First-principles data

* Sr6Mg23Cd (space group Fm-3m): r2SCAN formation energy -0.08 eV per atom
* Sc3TaO7 (space group C2/m): r2SCAN shear modulus 64 GPa, Young's modulus 169 GPa
* ordered K1.5Na1.5Ni2O4 (space group P1), temperature: 300: r2SCAN+U (remark: without scattering by spins) lattice thermal conductivity in its best direction at 300 K by the Boltzmann equation in r2SCAN+U 2.35 W/(m K), mean lattice thermal conductivity with one isotope of each element at 300 K by the Boltzmann equation in r2SCAN+U 1.46 W/(m K), lattice thermal conductivity along a at 300 K by the Boltzmann equation in r2SCAN+U 0.82 W/(m K), lattice thermal conductivity along b at 300 K by the Boltzmann equation in r2SCAN+U 0.91 W/(m K), lattice thermal conductivity along c at 300 K by the Boltzmann equation in r2SCAN+U 2.35 W/(m K)
* PdTe2 (space group Pa-3): r2SCAN calculated band gap 0.00 eV; vs expt.: PdTe2 (P-3m1): band gap 0 eV (a metal, no gap)
* B3 aluminum monophosphide: r2SCAN volume 20.6 Å³ per atom
* Al7BN8 (space group P3m1): an optimally tuned hybrid calculated band gap 5.97 eV
* Y4Pt4O13 (space group Imm2), temperature: 300, grain: 50: Boltzmann equation in PET-MAD, on a structure that the potential relaxed and DFT didn't mean lattice thermal conductivity in grains of 50 nm at 300 K by the Boltzmann equation in a learned potential 3.86 W/(m K)
* SrMg2Mo3O12 (space group R-3c): r2SCAN formation energy -2.55 eV per atom
* PSe (space group P21/c), (304) surface: r2SCAN+rVV10 surface energy 0.15 J/m²
* Ba4Bi3HgO12 (space group R-3c): r2SCAN+rVV10 contrast of the reflectance between polarisations at 555 nm 1 points
* CaHgO2 (space group R-3m): HSE06 calculated least direct gap 4.25 eV
* Y5ZnSb4 (space group I4/m): r2SCAN magnetic moment 0.00 μB per atom